How well do first-principles methods describe C7H6CuN4 (Cmcm)?

### Volume
| source | value | notes |
|---|---|---|
| r2SCAN+rVV10 | 10.52 Å³/atom | calculated |
| expt. | 10.96 Å³/atom | 298 K, diffraction |